First-principles data

AuBSi in P63/mmc | GGA-PBEsol (remark: doubtful) | unit-cell parameter c 7.997 Å
PtSeTe in No. 156, -3.6% biaxial strain in the (10-10) plane | rev-vdW-DF2 | unit-cell parameter c 4.863 Å | ρ 10.30 g/cm^3 | average nearest-neighbor distance ⟨dNN⟩ 2.601 Å | shortest Se nearest-neighbour distance 2.577 Å | longest Se bond length in the first coordination shell 2.618 Å | out-of-plane strain ε⊥ for the (10-10) orientation 2.747 %
Pb4SnS3Se2 in I4mm, -0.5% uniaxial strain along [100] | r²SCAN | unit-cell parameter c 30.30 Å | ρ 7.263 g/cm^3 | average nearest-neighbor distance ⟨dNN⟩ 2.891 Å | shortest Sn nearest-neighbour distance 2.738 Å | longest Sn bond length in the first coordination shell 3.267 Å | mean transverse strain ε_trans 0.163 %
GaVS4 in No. 65 | GGA-PBEsol (remark: doubtful) | unit-cell parameter c 3.406 Å | shortest Ga nearest-neighbour distance 2.344 Å
ThMn12-type Be12Ti, +2.25% biaxial strain in the (100) plane | GGA-PBE | unit-cell parameter c 4.259 Å | ρ 2.227 g/cm^3 | average nearest-neighbor distance ⟨dNN⟩ 2.192 Å | shortest Ti nearest-neighbour distance 2.553 Å | longest Ti bond length in the first coordination shell 2.822 Å | out-of-plane strain ε⊥ for the (100) orientation -0.241 % [measured: unstrained Be12Ti (D2b, I4/mmm): density = 2.25 g/cm³; unstrained Be12Ti (I4/mmm): a = 7.376, c = 4.2 Å (powder, 303 K, X-ray diffraction)]
gray Se | r²SCAN+D3(BJ) | unit-cell parameter c 5.021 Å | ρ 4.856 g/cm^3 | average nearest-neighbor distance ⟨dNN⟩ 2.384 Å | shortest interatomic distance involving Se 2.384 Å [measured: a = 4.364, c = 4.959 Å (hexagonal, 299 K, X-ray diffraction), density = 4.8 g/cm³ (hexagonal-rhombohedral, gray)]
RuAl2 in No. 139, -1% uniaxial strain along [100] | GGA-PBE | unit-cell parameter c 8.493 Å | ρ 6.154 g/cm^3 | average nearest-neighbor distance ⟨dNN⟩ 2.599 Å | shortest Ru nearest-neighbour distance 2.599 Å | longest Ru bond length in the first coordination shell 3.159 Å | mean transverse strain ε_trans 0.284 % [measured: unstrained RuAl2 (Fddd): density = 6.206 g/cm³ (X-ray)]
BaSrHf2O6 in I-42m | GGA-PBEsol (remark: doubtful) | unit-cell parameter c 8.334 Å | ⟨dNN⟩ (Hf site, 6-fold coordination) 2.083 Å
Bi2O3 in R-3c | GGA-PBE (remark: doubtful) | unit-cell parameter c 14.38 Å
Mg2SnSiN4 in No. 82, -1.5% biaxial strain in the (100) plane | GGA-PBEsol | unit-cell parameter c 8.666 Å | ρ 4.342 g/cm^3 | average nearest-neighbor distance ⟨dNN⟩ 1.877 Å | shortest Sn nearest-neighbour distance 2.053 Å | longest Sn bond length in the first coordination shell 2.057 Å | out-of-plane strain ε⊥ for the (100) orientation 1.509 %
InGa4P3As2 in R3m, +1% biaxial strain in the (10-10) plane | GGA-PBEsol | unit-cell parameter c 49.18 Å | ρ 4.709 g/cm^3 | average nearest-neighbor distance ⟨dNN⟩ 2.399 Å | shortest P nearest-neighbour distance 2.358 Å | longest P bond length in the first coordination shell 2.496 Å | out-of-plane strain ε⊥ for the (10-10) orientation -0.613 %
KPCO in No. 160 | GGA-PBEsol (remark: doubtful) | unit-cell parameter c 15.96 Å